Simulation summary

Zn2HgTe3 [Imm2, no. 44] by GAM → calculated band gap 0.2 eV
Al2InSc2N5 [R-3m, no. 166] by PET-OMAD-S (machine-learned potential) → shear modulus (Hill average) 145.5 GPa, Young's modulus (Hill average) 355.6 GPa, elastic constant C11 431.8 GPa, elastic constant C12 132.2 GPa, elastic constant C13 85.29 GPa, elastic constant C33 452.0 GPa
IrRuTiMg [F-43m, no. 216] by DFT-PBEsol → lowest optical phonon at the zone centre (negative if imaginary) 161.0 cm⁻¹
wurtzite indium(III) phosphide, +0.5% [1-100] uniaxial strain by rMGGAC (remark: doubtful: the run may have ended in a false, metastable or unconverged electronic or spin state) → calculated smallest direct gap 1.984 eV [observed: InP (P63mc): band gap 1.42 eV (nanostructure, 300 K, photoluminescence)]
RuBiSe [P21/c] by DFT-r2SCAN → lowest optical phonon at the zone centre (negative if imaginary) 72.45 cm⁻¹, mean lattice thermal conductivity at 300 K 11.16 W/(m K), mean lattice thermal conductivity at 300 K with a single isotope of each element 11.39 W/(m K)
Ge2Sn4Se5Te [P3m1, no. 156] by DFT-HSE06 → calculated smallest direct gap 0.523 eV
tetradymite-type Bi2Te2Se, -3% [1-100] uniaxial strain by r2SCAN+D3(BJ)-ATM → energy relative to the unstrained cell 5.544 meV/atom, uniaxial stress, positive in tension -1.743 GPa
La4O [Pm-3m] by r2SCAN+D3(BJ) → formation energy -1.2 eV per atom